A (110)-oriented film of Cu (copper) (thickness ≈ 9 Å, Ni substituted for the outermost Cu) was studied in PBEsol, where its E_vac − EF equals 4.7 eV.
Mn3Sn(0001) surface [P63/mmc] (4.3 Å thick layer) was studied in LDA, where its E_vac − EF equals 4.5 eV.
BiSb3Se3Te3(010) surface [Cm] (6.3 Å thick layer) was studied in PBE, where its E_vac − EF equals 4.7 eV.
Within PBEsol, the (100) surface of PdNiSi2 [P21] (9.0 Å film) is found to have an E_vac − EF of 5.0 eV.
ordered W0.5Mo0.5(100) surface [Cmmm] (7.9 Å thick layer) was studied in PBE, where its E_vac − EF equals 4.0 eV.
As measured, VB2 (P6/mmm) has a work function of 3.88 eV (probably effective work function, thermionic emission). Within PBE, the (11-20) surface of AlB2-type VB2 [P6/mmm] (6.0 Å film) is found to have an E_vac − EF of 5.3 eV.
Within LDA, Ni3In2Bi2(001) surface [C2/m] (15.4 Å thick layer) is found to have an E_vac − EF of 4.5 eV.
Within vdW-DF-cx, PtPdSi2(100) surface [Pmn21] (5.3 Å thick layer) is found to have an E_vac − EF of 4.7 eV.
Within r2SCAN, the (010) facet of ZrRuP (zirconium ruthenium phosphide) [Pnma] (7.7 Å thick layer) is found to have an E_vac − EF of 4.1 eV.
Within PBEsol, MnFe3(11-20) surface [R-3m] (7.2 Å thick layer) (remark: doubtful) is found to have an E_vac − EF of 4.5 eV.
Experiment gives the (111) surface of Ag (Fm-3m) a work function of 4.42 eV (single crystal, (111) face). Within PBEsol, the (111) surface of Ag [Fm-3m] (11.7 Å film) is found to have an E_vac − EF of 4.7 eV.
Within PW91, ordered Zr0.5Ti0.5Si(010) surface [P21/m] (7.4 Å thick layer) is found to have an E_vac − EF of 3.7 eV.
Within PBEsol, TaRu2Al(110) surface [P4/mmm] (6.5 Å thick layer) is found to have an E_vac − EF of 4.8 eV.
Within LDA, Ag2CuSn(100) surface [Pmn21] (6.9 Å thick layer) is found to have an E_vac − EF of 4.8 eV.
When Fe (Im-3m) is measured, the work function is 4.3 eV (single crystal, (111) face). Within PBEsol, the (111) facet of Fe (elemental iron) [Fm-3m] (11.8 Å thick layer) (remark: doubtful) is found to have an E_vac − EF of 5.3 eV.
Experiment gives SrAl4 (body-centred tetragonal, I4/mmm) a work function of 3.05 eV (film, (001) face, UPS secondary electron cutoff). Within PBE+D3, the (100) surface of SrAl4 [I4/mmm] (8.8 Å film) is found to have an E_vac − EF of 3.7 eV.
Within BLYP, PtSi4(101) surface [P4/nbm] (5.4 Å thick layer) is found to have an E_vac − EF of 4.3 eV.
Within HSEsol, the (110) facet of TaTe4 (tantalum tetratelluride) [P4/mcc] (13.8 Å thick layer) (remark: doubtful) is found to have an E_vac − EF of 4.0 eV.
The (11-20) facet of FePd (iron palladium) [R-3m] (8.2 Å thick layer) was studied in PBE, where its E_vac − EF equals 4.4 eV.
W2MoSi4Ge2(001) surface [C2] (6.7 Å thick layer) was studied in PBEsol, where its E_vac − EF equals 4.5 eV.
Zr replacing Bi in a sheet of GeBiInTe4 (at an equibiaxial in-plane strain of +1%, 1 of every 4 replaced) was studied in r2SCAN+rVV10 (remark: doubtful), where its E_vac − EF equals 4.7 eV.
β-gold monoselenide(010) surface (5.6 Å thick layer) was studied in PBE, where its E_vac − EF equals 4.4 eV.
TiVSi4(010) surface [Amm2] (6.9 Å thick layer) was studied in rVV10, where its E_vac − EF equals 4.7 eV.
Sc3RuC4(100) surface [Immm] (8.2 Å thick layer) was studied in r2SCAN+D3(BJ)-ATM, where its E_vac − EF equals 3.6 eV.